Computed values

1. trigonal VMoSe3S (space group P3m1), same cell size and shape as WMoSe3S: PBE+D3(BJ) magnetic moment 0.15 μ_B/atom
2. monoclinic Bi2Sb2Se3Te3 (space group Pm), under biaxial strain of -0.5% in the (001) plane: PBE+D3(BJ) longest center-to-vertex distance in the Bi coordination polyhedron 3.150 Å, lattice strain Δd/d0 of the (001) planes 0.569 %
3. HfO2 (space group C2/m): GLLB-SC (remark: doubtful) hole effective mass (harmonic mean over directions) 6.176 m0
4. orthorhombic PbSrTi2O6 (space group Pmm2), same cell size and shape as BaSrTi2O6: PBE average nearest-neighbor distance 2.030 Å, mean bond length between the Pb site and its 12 nearest neighbours 2.885 Å
5. monoclinic Hf2ZrTiS2Se6 (space group Cm), under biaxial strain of -1.5% in the (100) plane: r2SCAN+D3(BJ) volume per atom 23.2 Å³/atom
6. trigonal AlLuO3 (space group P3m1): PBEsol formation energy from the elements -3.08 eV per atom
7. CuAu-ordered Ga0.5Al0.5As (space group P-4m2): GFN1-xTB (tight binding) volume per atom 22.8 Å³/atom
8. trigonal BiSbTe2 (space group P3m1): PBE+D3(BJ) formation energy from the elements -0.12 eV per atom
9. monoclinic ordered In0.5Al0.5Sb (space group Cm): LDA density of electronic states g(E) within roughly 0.4 eV on either side of the Fermi level 0.524 states/eV per atom
10. monoclinic YSc3AlN5 (space group Cm): PBEsol shortest center-to-vertex distance in the N coordination polyhedron 2.049 Å
11. cubic barium tin oxide, same cell size and shape as PbSnO3: PBEsol Voigt–Reuss–Hill shear modulus 110.4 GPa, Young's modulus E in the Hill approximation 272.8 GPa, stiffness matrix element C11 332.0 GPa, stiffness matrix element C12 91.59 GPa, stiffness matrix element C44 104.4 GPa; vs experiment: unstrained BaSnO3 (Pm-3m): shear modulus = 99.9 GPa (polycrystal, 95% dense, ultrasonic pulse-echo); unstrained BaSnO3 (cubic, Pm-3m): Young's modulus = 244 GPa (ceramic)
12. cubic Mn3SnC (space group Pm-3m), under biaxial strain of -1.2% in the (111) plane: PBEsol magnetic moment 0.59 μ_B/atom; vs experiment: unstrained Mn3SnC (cubic antiperovskite, Pm-3m): saturation moment per atom = 0.234 μB (powder, 5 K, SQUID magnetization)
13. tetragonal ZrTa2 (space group I4/mmm), +3% uniaxial deformation along [001], cell otherwise fixed: PBEsol (remark: without LO-TO splitting) highest optical phonon frequency at Γ 159 1/cm
14. orthorhombic Pb2HfTiO6 (space group Amm2): PW91 (remark: doubtful) hole effective mass (harmonic mean over directions) 0.579 m0
15. trigonal Ge2Au2Te5 (space group P-3m1): r2SCAN+rVV10 (remark: without LO-TO splitting) highest optical phonon frequency at Γ 160 1/cm
16. orthorhombic Ga2AlB2N5 (space group Imm2), biaxially strained by -3.6% in the (001) plane, cell otherwise fixed: rVV10 average nearest-neighbor distance 1.669 Å, shortest center-to-vertex distance in the Ga coordination polyhedron 1.892 Å, longest center-to-vertex distance in the Ga coordination polyhedron 1.905 Å